First-principles data

## IrSn (No. 63)
HSE06 results
average volume per atom: 19.2 Å3/atom
lab value: IrSn (P63/mmc): volume 19.05 Å³/atom (diffraction)

## Nb3Rh (Fm-3m)
HSE06 results
lowest optical phonon frequency at Γ (imaginary shown as negative): 171.9 1/cm

## HfPt₂Se₅Te (No. 8)
r²SCAN+rVV10 results
average volume per atom: 24.0 Å3/atom

## RbAgSe (No. 129), lattice fixed to that of RbNaSe
CAM-B3LYP results
theoretical lowest direct bandgap: 3.859 eV